Simulation summary

## MgNi5P2 (Immm)
r2SCAN meta-GGA results
average volume per atom: 12.1 Å³/atom

## Ba₂ZnIn (I4/mmm)
r2SCAN meta-GGA results
average volume per atom: 36.7 Å³/atom

## Cs₂MgPbAsP (Pmm2)
r2SCAN meta-GGA results
average volume per atom: 34.0 Å³/atom

## Mg₃Ga (Pm3̄m)
r2SCAN-L results
average volume per atom: 19.7 Å³/atom

## CaYO₄ (Cm)
DFT (PBEsol) results
average volume per atom: 13.3 Å³/atom

## Co4Al2SiGe3 (Cm)
DFT (PBEsol) results
average volume per atom: 12.9 Å³/atom

## NaGaSi (P6₃/mmc)
r2SCAN meta-GGA results
average volume per atom: 22.6 Å³/atom

## FePt₂ (P6̄2m)
EAM (force field) results
average volume per atom: 13.3 Å³/atom

## HfScAs (Pmm2)
SevenNet-0 (machine-learned potential) results
average volume per atom: 19.7 Å³/atom

## ScFeIrRh (F4̄3m)
DFT (PBEsol) results
average volume per atom: 14.6 Å³/atom

## Y3Au2Ga (P4/mmm)
HSE12+SOC results
average volume per atom: 23.0 Å³/atom

## TaWN (P4/nmm)
DFT (PBEsol) results
average volume per atom: 12.3 Å³/atom

## HfZrMoZn (F4̄3m)
PET-OMAD-S (machine-learned potential) results
average volume per atom: 17.7 Å³/atom

## Zr₃VS₈ (R3̄m)
r2SCAN+D3(BJ) results
average volume per atom: 22.1 Å³/atom

## Y2Ni2O5 (P42/m)
DFT (PBEsol) results
average volume per atom: 11.2 Å³/atom

## Ge₂Sn₃C₃ (Pm)
r2SCAN meta-GGA results
average volume per atom: 17.9 Å³/atom

## ScAgHfSe4 (Imma)
BLYP results
average volume per atom: 26.7 Å³/atom

## NiAgAl2 (Fm-3m)
GAM results
average volume per atom: 14.3 Å³/atom

## Heusler Co2MnGa (Fm-3m)
DFT (PBEsol) results
average volume per atom: 11.3 Å³/atom

## Ta₁₀CuPd (P1̄)
EAM (force field) results
average volume per atom: 17.5 Å³/atom

## ZrS₂ (Fd3̄m)
r2SCAN meta-GGA results
average volume per atom: 23.9 Å³/atom

## Cr3Si4 (I4/mmm)
PET-OMat-S (machine-learned potential) results
average volume per atom: 11.9 Å³/atom

## Sc₂BiSe (C2/m)
r2SCAN meta-GGA results
average volume per atom: 23.5 Å³/atom

## CdZn4Se3Te2 (Imm2)
PET-OMat-S (machine-learned potential) results
average volume per atom: 27.1 Å³/atom

## Cd2CuP2O8 (P-1)
r2SCAN+D3(BJ)-ATM results
average volume per atom: 12.5 Å³/atom
experimental value: volume = 12.51 Å³/atom (295 K, diffraction)

## Cs₂InBr₅ (P4/mmm)
r2SCAN meta-GGA results
average volume per atom: 41.6 Å³/atom

## ordered In₀.₅Al₀.₅As (P3m1)
DFT (PBEsol) results
average volume per atom: 25.4 Å³/atom

## Nb₃Ge (Cmcm)
HSE06 hybrid DFT results
average volume per atom: 16.9 Å³/atom
experimental value: Nb3Ge (Pm-3n): volume = 17.25 Å³/atom (diffraction)

## Cu4Sn3Pb5 (P-43m)
PET-OMat-S (machine-learned potential) results
average volume per atom: 24.6 Å³/atom

## SrNbO₃ (R3̄c)
r2SCAN meta-GGA results
average volume per atom: 13.1 Å³/atom
experimental value: SrNbO3 (Pnma): volume = 13.07 Å³/atom (diffraction)

## Cs₂PtF₄BrCl (I4mm)
HSE06 hybrid DFT results
average volume per atom: 25.0 Å³/atom

## KLuO₂ (R3̄m)
r2SCAN+D3(BJ)-ATM results
average volume per atom: 15.1 Å³/atom